Simulation summary

r²SCAN gives LaOsH6 (P-1) a mean atomic volume of 9.7 Å^3/atom. optB86b-vdW gives monoclinic WZnO$_2$Cl$_4$ (Cm) a mean atomic volume of 22.3 Å^3/atom. vdW-DF3-opt2 predicts that rhombohedral YOBr (R-3m) has a mean atomic volume of 20.8 Å^3/atom. PBEsol gives orthorhombic MgCaSi (Pnma) a mean atomic volume of 22.3 Å^3/atom. When MgCaSi (Pnma) is measured, the volume is 22.93 Å³/atom (296 K, diffraction). r2SCAN+rVV10 gives SrCaAs2O7 (C2) a mean atomic volume of 15.0 Å^3/atom. PBEsol predicts that orthorhombic Ru$_2$YSiC (Cmcm) has a mean atomic volume of 14.7 Å^3/atom. PBEsol gives hexagonal SnCuSc (P6$_3$mc) a mean atomic volume of 18.5 Å^3/atom. r²SCAN gives orthorhombic Pt$_4$PaY (Amm2) a mean atomic volume of 19.4 Å^3/atom. r²SCAN gives orthorhombic AlTh$_2$LiSi$_2$ (Imm2) a mean atomic volume of 21.5 Å^3/atom. r2SCAN+rVV10 predicts that CsHfOF3 (P-62m) has a mean atomic volume of 18.6 Å^3/atom. r²SCAN predicts that rhombohedral InMg$_2$Li$_2$ (R3m) has a mean atomic volume of 19.7 Å^3/atom. r²SCAN predicts that hexagonal ThAs (P6$_3$/mmc) has a mean atomic volume of 28.1 Å^3/atom. Experimentally, ThAs (Fm-3m) has a volume of 26.62 Å³/atom (diffraction).